According to DFT-PBEsol, In3GaSb4 (P-43m, no. 215) has a lattice parameter along the a axis of 6.420 angstrom.
According to DFT-PBE, InGaAsSb (R3m, no. 160) has a lattice parameter along the a axis of 4.385 angstrom and a unit cell dimension c of 21.68 angstrom.
According to DFT-PBE, CdPtF6 (R-3, no. 148) has a lattice parameter along the a axis of 5.307 angstrom and a unit cell dimension c of 14.64 angstrom. In the lab, it shows a = 5.118, c = 14.623 Å (diffraction).
According to DFT-PBEsol, a two-dimensional (2D) nanosheet of NbMoSe4 has a lattice parameter along the a axis of 3.351 angstrom, a b-axis lattice constant of 5.800 angstrom and an out-of-plane distance between the outermost atoms of 3.371 angstrom.